DFT results

| Formula | Symmetry | System | measured | Method | Remark | Result |
|---|---|---|---|---|---|---|
| α-CTa2 | #164 | external pressure of 7.5 GPa | CTa2 (P-3m1) at ambient pressure: volume 13.77 Å³/atom (293 K, diffraction) | GGA-PBEsol | - | atomic volume 13.3 Å³ per atom |
| ScTiRu6B | P4/nmm | - | - | GGA-PBEsol | doubtful: two programs disagree under PBEsol | n at 589 nm 4.105 |
| C11H17NO3 | #1 | +0.75% uniaxial deformation along [001] | - | rVV10 | - | longest H–neighbour distance in the first coordination sphere 1.105 Å; average strain perpendicular to the loading direction -0.322 % |
| Ir2Co3PtAl2 | Pmmm | - | - | MACE-MPA-0 (machine-learned potential) | - | E_f -0.34 eV/atom |
| CoFe5MnGe | #10 | - | - | GGA-PBEsol | doubtful: the average over energy may be far from the value at the Fermi level itself, and can even change the other way | mean density of states in a window of roughly ±0.4 eV centred on EF 1.022 states/eV per atom |
| IrGe | #62 | - | volume 15.37 Å³/atom (diffraction) | LDA | - | atomic volume 15.3 Å³ per atom |
| IrTa | #63 | - | - | r²SCAN | - | E_f -0.65 eV/atom |
| Cs2AgIrCl6 | Fm-3m | - | - | HSE | - | computed smallest direct gap 2.189 eV; orientationally averaged effective hole mass (harmonic average) 2.759 m_e |
| NiLaO2 | #123 | +1.6% uniaxial deformation along [001] | - | PBEsol+DMFT | - | computed band gap 0.00 eV |
| Al2Ni4La | #139 | - | - | MACE-MPA-0 (machine-learned potential) | - | elastic constant C44 46.85 GPa; ν (Hill average) 0.315; longitudinal acoustic velocity (polycrystalline average) 4.961 km s⁻¹; S-wave velocity of the polycrystalline material 2.580 km s⁻¹; θD from the mean sound velocity 350.9 K |
| BaO6 | #15 | - | - | r²SCAN | - | shortest Ba–neighbor distance in the first coordination shell 2.769 Å; longest Ba–neighbour distance in the first coordination sphere 2.945 Å |
| CdS | #160 | external pressure of 1.5 GPa | CdS (phase not stated) at ambient pressure: hole mass 0.8 m_e (weighted average) | r2SCAN+SOC | - | orientationally averaged effective hole mass (harmonic average) 0.412 m_e |